AM05 gives BGa3N2P2 in P-4m2 a formation energy of -0.30 eV/atom.

r²SCAN gives Ca2CuO3 in Immm (-2% uniaxial strain along [100]) a density of states within about 0.2 eV of the Fermi level of 0.115 states/eV per atom, an energy relative to the unstrained cell of 2.887 meV/atom and a uniaxial stress, positive in tension of -3.800 GPa.

r2SCAN+rVV10 predicts that O3Pb2 in P2_1/c has a volume of 15.3 Å³/atom. In the lab, it shows a volume of 15.28 Å³/atom (diffraction).

r²SCAN gives SnO2 in I-4 (remark: without LO-TO splitting) a highest zone-center phonon of 847 cm-1. As measured, SnO2 (rutile, P42/mnm) has a highest zone-centre phonon of 776 cm⁻¹ (B2g Raman).

HSE predicts that AgSbTe in C2/c has a theoretical band gap of 0.68 eV.

mBJ predicts that Ga3In3N8Sc2 in P3m1 has an electron effective mass of 0.31 m_e.

r²SCAN gives F6RbTa in Fm-3m (under uniaxial strain of -1% in the [001] direction) a static dielectric constant of 3.4.

r2SCAN+rVV10 gives PbPtS6Zr in P3m1 a theoretical band gap of 0.41 eV.

r²SCAN predicts that Mn2B2Si in Cmmm has a density of states within about 0.2 eV of the Fermi level of 0.342 states/eV per atom.

HISS+SOC predicts that dolomite-type B2BaO6Sn (-1% equibiaxial strain in (0001)) has a theoretical smallest direct gap of 7.139 eV.

LDA gives CrMn2Ni in Fm-3m (remark: doubtful) a density of states within about 0.2 eV of the Fermi level of 1.328 states/eV per atom, a mean Fermi velocity of 1.845 10⁵ m/s, a spin polarisation near the Fermi level of -48.42 % and a largest spin moment on one atom of 1.874 μB.

GGA-PBEsol predicts that Li2Te in P4/nmm has a formation energy of -0.99 eV/atom. Experiment gives Li2Te (Fm-3m) a formation enthalpy of -355.64 kJ/mol (298.15 K).